DFT results

PET-OMat-S (machine-learned potential) predicts that Ti₂HfSi₃ (space group No. 2) has a ΘD (elastic) of 490.2 K.
GGA-PBEsol predicts that chalcopyrite AgAlSe2 (space group I-42d) (remark: doubtful) has an orientationally averaged electronic relative permittivity εr,∞ of 7.365 and a n∞ (orientational average) of 2.714. Experimentally, AgAlSe2 (I-42d) has a refractive index of 2.47 (chalcopyrite).
SevenNet-l3i5 (machine-learned potential) predicts that PbSnSTe (space group R3m) has a heat of formation of -0.39 eV/atom.
HISS predicts that carbon disulfide (CS₂) (space group No. 136) (under an applied pressure of 1 GPa) has an electron effective mass m* of 0.84 m₀.
GGA-PBEsol gives hematophanite (Fe₃Pb₄O₈Cl) (under an applied pressure of 6 GPa) (remark: doubtful) a cell volume per atom of 13.2 Å³/atom. As measured, Fe3Pb4O8Cl (P4mm) at ambient pressure has a volume of 14.70 Å³/atom (diffraction).
HSE06+D3(BJ) predicts that Ga₂STe₂ (space group No. 12) has a calculated Eg^dir of 1.646 eV.
rigid-ion Morse (force field) predicts that ZnBaGe₂O₆ (space group No. 148) (in the unit cell of SrZnGe₂O₆) has a bulk elastic modulus of 123 GPa.
HLE17 predicts that CdAgCuSiSe₂Te₂ (space group No. 40) has an orientationally averaged effective hole mass (harmonic average) of 0.600 m₀.
r2SCAN+D3(BJ) gives CaPO3 (space group R-3) an onset energy of strong light absorption (abs. coeff. 10/μm) of 2.884 eV, a reflectance R at λ = 589 nm of 18.83 %, a real refractive index (589 nm) of 2.533, an absorption index k at 589 nm of 0.000, a real refractive index (193 nm) of 2.085 and an absorption index k at 193 nm of 0.558.
PET-OMat-S (machine-learned potential) gives AlCoRuNb (space group No. 47) a lowest q = 0 optical phonon frequency ν_opt (minus sign if imaginary) of 145.6 cm^-1.
rev-vdW-DF2 gives Ti₂HfTe₆ (space group No. 163) a calculated E_gap of 0.00 eV.
r²SCAN gives Ag₅SbS₄ (space group No. 12) a heat of formation of -0.10 eV/atom.
HISS predicts that TaMo3Se6Te2 (space group Cm) has a calculated E_gap of 0.00 eV.
GGA-PBEsol predicts that RbK2Cu3Sb2 (space group R-3m) has a cell volume per atom of 27.7 Å³/atom.
GGA-PBEsol predicts that UCuSn (space group P63/mmc) has a density of states within about 0.2 eV of the Fermi energy of 1.341 states/eV per atom, a DOS spin polarization near EF of 38.97 % and a maximum site-projected spin moment of 2.048 μ_B.
GGA-PBEsol gives Pb3LaSe4 (space group Cmmm) a density of states within about 0.2 eV of the Fermi energy of 0.385 states/eV per atom.
r²SCAN gives Ir₃Co₅Rh (space group No. 44) a density of states within about 0.2 eV of the Fermi energy of 1.153 states/eV per atom, a DOS spin polarization near EF of -32.27 % and a maximum site-projected spin moment of 1.956 μ_B.
HSE gives α-cristobalite germanium dioxide (space group No. 92) (+2.4% biaxial (100) strain at constant perpendicular cell length) an average nearest-neighbor distance of 1.735 angstrom, a d_min(Ge–first shell) of 1.734 angstrom and a longest Ge–neighbour distance in the first coordination sphere of 1.739 angstrom.
LDA (VWN) gives Zn₂Ni₂NbTi (space group No. 164) a density of states within about 0.2 eV of the Fermi energy of 0.478 states/eV per atom.
r²SCAN predicts that B1 cadmium oxide (uniaxial strain ε = -1.5% along [001]) has a cell volume per atom of 13.0 Å³/atom. Measurements on unstrained CdO (Fm-3m) find a volume of 12.94 Å³/atom (diffraction).
HSE gives Fe₂YLaCSi₂ (space group No. 8) (uniaxial strain ε = +1.2% along [010]) a cell volume per atom of 16.3 Å³/atom.
HSE predicts that AuSb₃O₆ (space group No. 10) (under an applied pressure of 10 GPa) has a calculated E_gap of 1.51 eV.
WC gives IrMo₃Ta₄ (space group No. 47) (biaxially strained by +2.4% in the (001) plane) a density of states within about 0.2 eV of the Fermi energy of 0.582 states/eV per atom.
HSE predicts that ordered KBr₀.₈I₀.₂ (space group No. 12) has a calculated E_gap of 4.96 eV.